{"formula": "D03 Fe₃Ge", "case": "biaxially strained by +2% in the (110) plane", "xc": "GGA-PBEsol", "density of states within about 0.2 eV of the Fermi level [states/eV per atom]": 0.791, "mean Fermi velocity [10⁵ m/s]": 2.809, "spin polarisation near the Fermi level [%]": -23.08, "largest spin moment on one atom [μB]": 2.535, "mean in-plane stress, positive in tension [GPa]": 7.073, "measured": "unstrained Fe3Ge (Pm-3m): ordered moment 2.2 μB (for Fe, by magnetisation measurements)"}
{"formula": "MgRuCo₂C", "sg": "P4/mmm", "xc": "GGA-PBEsol", "lowest optical phonon at the zone centre (negative if imaginary) [cm⁻¹]": 127.9}
{"formula": "Sn₅Ge₂Pb₃", "sg": "R3m", "xc": "LDA", "remark": "doubtful", "density of states within about 0.2 eV of the Fermi level [states/eV per atom]": 0.235}
{"formula": "C20H20F6O4PS12", "sg": "P-1", "case": "at 1.5 GPa", "xc": "r2SCAN+D3(BJ)", "remark": "without LO-TO splitting", "top optical phonon [cm-1]": 3185}